DFT results

monoclinic copper(II) fluoride by r²SCAN => largest atomic moment 0.74 μB, magnetisation 0.00 T, lead of parallel spins over the best other order -26.9 meV per magnetic atom; vs measured: ordered moment 0.75 μB (for Cu, at 1.9 K, by neutron diffraction, on a powder)
Co6AlSi (space group P4/mmm) by r²SCAN => largest atomic moment 1.96 μB, magnetisation 1.20 T, size of the spin polarisation at Fermi level 21 %, lead of parallel spins over the best other order 147 meV per magnetic atom